Within r2SCAN+U, orthorhombic Ba1 F6 Ni2 (space group Pnma) is found to have a calculated direct gap E$_g$^dir of 5.15 eV.

wurtzite BP (space group P63mc) was studied in GGA-PBE, where its heat of formation equals -0.42 eV/atom. As measured, BP (F-43m) has a formation enthalpy of -115 kJ/mol, or -0.598 eV per atom (give or take 0.024, from β-rhombohedral boron and white phosphorus, at 298 K, by fluorine combustion calorimetry).

orthorhombic B1 O3 Sb1 (space group Pna2$_1$) (compare: mixture) was studied in GGA-PBEsol, where its E$_g$ (PBEsol) equals 3.75 eV.

Within r2SCAN+D4, monoclinic Au6 S3 Se1 (space group P2) is found to have a volume per atom of 24.9 Å^3/atom.